Q: What does GGA-PBEsol give for trigonal Ga$_{3}$PAsSb (P3m1, No. 156)?
A: The density of states within about 0.2 eV of the Fermi level is 0.032 states/eV per atom, the shear modulus (Hill average) is 38.73 GPa, the Young's modulus (Hill average) is 97.04 GPa, the elastic constant C11 is 121.0 GPa, the elastic constant C12 is 40.20 GPa and the elastic constant C13 is 32.17 GPa.

Measurements on TaS2 (P63/mmc) find a work function of 5.6 eV.
Task: estimate the PBE+D3(BJ) result for a two-dimensional structure of 3R-TaS$_{2}$ (R3m, No. 160) (3-layer-thick film).
Answer: work function 5.97 eV